First-principles data

Task: estimate the revPBE result for a two-dimensional crystal of TaMoS4 (remark: doubtful).
Answer: work function 5.88 eV

Q: What does HSE06@PBE give for the wurtzite SiGe(11-20) surface (P63mc) (film thickness: 9.9 Å, termination: H)?
A: The calculated min. direct gap is 2.327 eV.

Task: estimate the RPBE result for the Cu2ZrP2(0001) surface (P-3m1) (6.1-Å-thick slab).
Answer: DOS near EF (about ±0.2 eV) 0.191 states/eV per atom

Q: What does DFT-PBE give for ZrGe2SiO8 (P2/m)?
A: The calculated energy gap is 1.68 eV.

Q: What does PBE0@PBE give for a neutral O vacancy defect (VO) (next to 1 Si) in Zr2GeSiO8 (I-4) (calculated in a cell of 24 atoms)?
A: The calculated largest eigenvalue gap in the neighborhood of the Fermi level is 4.153 eV and the calculated gap between the highest occupied and lowest unoccupied levels is 4.153 eV.

Q: What does HSE06@PBE give for the (10-10) surface of MgZnO2 (R-3m) (4.4 Å film)?
A: The calculated min. direct gap is 2.525 eV.
As measured, MgZnO2 (alloy, P63mc) has a band gap of 4.5 eV (film).

Task: estimate the DFT-PBEsol result for the Ag3Zn(111) surface (Pm-3m) (6.9-Å-thick slab).
Answer: specific surface energy 0.98 J/m²

Task: estimate the PBE+D3(BJ) result for Cu substituting for Zn in a sheet of ZnIn2S4 (under +1.2% of biaxial strain in its plane, 1 in 4) (remark: doubtful).
Answer: work function 4.33 eV

Task: estimate the PET-MAD-S 1.6 (machine-learned potential) result for In2Al3GaAs6 (C2).
Answer: atomic volume 24.6 Å³ per atom

Q: What does DFT-PBEsol give for SnCSi6 (R3m)?
A: The atomic volume is 18.6 Å³ per atom.

Q: What does DFT-PBEsol give for the (001) surface of Pd3Ni (C2/c) (6.6 Å film)?
A: The specific surface energy is 1.75 J/m².

Q: What does rev-vdW-DF2 give for a sheet of Sn2Pt2Se3S5?
A: The formation energy is -0.35 eV atom⁻¹.

Q: What does DFT-PBE give for a thin (110)-oriented layer of HfNiSi (ca. 10 Å thick, in the ordered crystal's own setting, outermost Hf sites occupied by Pd)?
A: The DOS near EF (about ±0.2 eV) is 0.721 states/eV per atom.

Task: estimate the DFT-PBE result for Pb substituting for In (PbIn) in 3R-AgInO2 (1/7 substitution) (remark: doubtful: it includes the strain energy of another functional's geometry).
Answer: substitution energy 1.62 eV

Task: estimate the DFT-PBE result for the PtNiGeSi(010) surface (P21/m) (5.4-Å-thick slab).
Answer: DOS near EF (about ±0.2 eV) 0.582 states/eV per atom

Task: estimate the DFT (LDA) result for the HfZrO4(010) surface (Cmmm) (10.4-Å-thick slab).
Answer: ionization energy 7.29 eV